DFT results

Compound	Space group	Functional	Resistivity at 300 K [μΩ cm]	measured
Ti2ReB2	P4/mbm	r2SCAN	11.5	-
MgRh2Ga	Fm-3m	r2SCAN	3.5	-
LiNiZnSi	F-43m, No. 216	PBEsol	7.8	-
AuCu3-type YIn3	Pm-3m	r2SCAN	13.2	resistivity = 8 μΩ cm (single crystal, 295 K, four-wire resistance)
hafnium silicon telluride	P4/nmm, No. 129	PBEsol	16.3	-
BaZnSi	P63/mmc, No. 194	r2SCAN	60.2	-
NaIrH3	Pm-3m	PBEsol	1.3	-
RhPtBe2	Fm-3m, No. 225	PBEsol	2.7	-
NbBeB	P63/mmc, No. 194	r2SCAN	11.2	-
Sr2YbTl2H2	I4/mmm, No. 139	PBEsol	25.0	-
NaSrAg2P2	P-3m1	PBEsol	18.3	-
YRuPO	P4/nmm, No. 129	PBEsol	50.9	-